Calculated properties

Task: estimate the MACE-MPA-0 (machine-learned potential) result for Rb2Li2PbO4 in C2/m.
Answer: lowest optical phonon at the zone centre (negative if imaginary) 51.44 cm⁻¹

Q: What does rVV10 give for Hf₂PtSe₆ (hafnium platinum selenide) in P3̄m1 (fixed Hf₂PtS₆ cell)?
A: The lowest optical phonon at the zone centre (negative if imaginary) is 33.32 cm⁻¹.

Task: estimate the HSE06 result for Cs2SrF4 in I4/mmm (at 4 GPa).
Answer: computed smallest direct gap 8.056 eV

Q: What does r2SCAN give for Ge₄Si₂Ta₃ in C222?
A: The density of states within about 0.2 eV of the Fermi level is 0.326 states/eV per atom.

Q: What does HSE06+D3 give for C2HgN2S2 in C2/m (at 0.5 GPa)?
A: The lattice constant a is 10.84 Å, the lattice constant b is 3.992 Å, the lattice constant c is 6.421 Å, the density is 3.797 g/cm³, the mean distance to the nearest neighbour is 1.481 Å and the shortest distance from Hg to its first shell of neighbours is 2.416 Å.
In the lab, C2HgN2S2 (C2/m) shows a = 10.878, b = 4.042, c = 6.435 Å (single crystal, single-crystal diffraction, on the paper's own axes). In the lab, C2HgN2S2 (monoclinic, C2/m) at ambient pressure shows a density of 3.71 g/cm³ (298 K).

Task: estimate the r2SCAN result for ZnCdS₂ (zinc cadmium sulfide) in I4̄2d.
Answer: computed smallest direct gap 1.980 eV

Q: What does SCAN give for SnHfSSe3 in P3m1?
A: The mean electron effective mass is 0.40 m_e.

Q: What does r2SCAN+D3(BJ)-ATM give for Sc₃CuO₆ (scandium copper oxide) in P1̄ (+1.5% isotropic strain within the (010) plane)?
A: The computed smallest direct gap is 1.131 eV.

Q: What does HSE06 give for BCuHgSe₄Zn in I4̄ (fixed CuZnHgBS₄ cell)?
A: The computed smallest direct gap is 1.770 eV.

Q: What does optB88-vdW give for In7P4As3 in R3m (remark: doubtful: it includes the strain energy of another functional's geometry)?
A: The formation energy is -0.2 eV/atom.

Q: What does PET-MAD-S 1.6 (machine-learned potential) give for Mg₂SiO₄ (magnesium orthosilicate) in Fd3̄m?
A: The mean lattice thermal conductivity at 300 K is 30.27 W/(m K) and the mean lattice thermal conductivity at 300 K with a single isotope of each element is 31.19 W/(m K).
Experimentally, Mg2SiO4 (forsterite, Pnma) has a thermal conductivity of 5.13 W/(m K) (295 K).

Task: estimate the r2SCAN+D4 result for Ca₂MgO₃ (calcium magnesium oxide) in Immm (pressurized to 4.5 GPa).
Answer: computed band gap 4.7 eV

Q: What does LDA give for FH₃K₂Mg in Immm (-1% isotropic strain within the (001) plane)?
A: The computed band gap is 3.4 eV.

Q: What does LDA give for GaAlTe₃ (gallium aluminum telluride) in R32?
A: The volume is 26 Å³/atom.

Q: What does PBEsol+DMFT give for HfZr₂TiO₈ (hafnium zirconium titanium oxide) in P4̄2m (-1% isotropic strain within the (100) plane)?
A: The largest lasting moment of a d shell in the paramagnet is 0.016 μB and the largest instantaneous moment of a d shell is 1.180 μB.

Task: estimate the r2SCAN result for In₂GaAlP₄ (indium gallium aluminum phosphide) in Amm2.
Answer: volume 23 Å³/atom

Task: estimate the MACE-MPA-0 (machine-learned potential) result for C11b Cr2Al in I4/mmm (+1.6% biaxial strain in the (110) plane) (remark: without LO-TO splitting).
Answer: highest zone-center phonon frequency 320 cm-1

Task: estimate the r2SCAN result for Be4Si3CN8 in C2 (remark: doubtful: the cell and its end members may not have kept one structure).
Answer: energy of mixing from BeCN2 and BeSiN2 in the I-42d structure 130.0 meV/atom

Q: What does rVV10 give for anorpiment (arsenic(III) sulfide)?
A: The lattice constant a is 5.888 Å, the lattice constant b is 8.815 Å, the lattice constant c is 10.20 Å, the density is 3.240 g/cm³ and the mean distance to the nearest neighbour is 2.306 Å.
In experiments on As2S3 (P-1), a = 5.758, b = 8.717, c = 10.268 Å (single crystal, single-crystal X-ray diffraction, on the paper's own axes). In experiments on As2S3 (auripigment (orpiment), P21/c), the density is 3.49 g/cm³.

Task: estimate the PBEsol result for AsGaInP in P4̄m2 (uniaxial strain ∥ [001]: +0.75%) (remark: without LO-TO splitting).
Answer: highest zone-center phonon frequency 340 cm-1

Q: What does QSGW give for rock-salt cesium bromide?
A: The computed band gap is 7.7 eV.
When CsBr (Pm-3m) is measured, the band gap is 7.3 eV.

Task: estimate the PBEsol result for TiIrPtNi in Pmmm.
Answer: volume 13 Å³/atom

Task: estimate the PBEsol result for Al₃NiPdPtZr₃ in P6̄.
Answer: lowest optical phonon at the zone centre (negative if imaginary) 118.2 cm⁻¹

Task: estimate the PET-MAD-S 1.6 (machine-learned potential) result for B₃N₂P in I4̄m2 (-1.5% isotropic strain within the (110) plane).
Answer: mean lattice thermal conductivity at 300 K 186.8 W/(m K), lattice thermal conductivity across the c axis at 300 K 214.6 W/(m K) and mean lattice thermal conductivity at 300 K with a single isotope of each element 206.2 W/(m K)